Within HSEsol+SOC, Hf2TaSe4Te2 (P3m1) (-0.5% [1-100] uniaxial strain) is found to have a calculated electronic band gap of 0.00 eV.

Within MS0, MoSiGe (P3_212) (remark: doubtful: the gap is so narrow that the bands may be inverted) is found to have a hole eff. mass (directional harmonic avg.) of 0.498 m_0.

LiYCl4 (C2/m) (+2% uniaxial deformation along [010], cell otherwise fixed) was studied in rVV10 (remark: without LO-TO splitting), where its highest optical phonon frequency at Γ equals 297 cm-1.

Within r2SCAN, NaBaBi (F-43m) is found to have a mean atomic volume of 43.2 Å^3/atom. In the lab, NaBaBi (P-62m) shows a volume of 36.16 Å³/atom (diffraction).

Within r2SCAN, YGa4N5 (I4/m) is found to have an average electron effective mass of 0.27 m_0.

TaNbW2 (Fm-3m) was studied in SevenNet-0 (machine-learned potential), where its longitudinal sound velocity v_l (polycrystalline) equals 4.333 km s⁻¹, its transverse acoustic velocity v_T in polycrystalline form equals 1.381 km s⁻¹ and its Θ_D (elastic) equals 181.7 K.

Au2In2SnSb (P-4m2) was studied in TM, where its mean atomic volume equals 24.2 Å^3/atom.

Ta3Si (I4/mmm) was studied in r2SCAN+rVV10, where its calculated electronic band gap equals 0.00 eV. As measured, Ta3Si (A15, Pm-3n) has a band gap of 0 eV (a metal, no gap).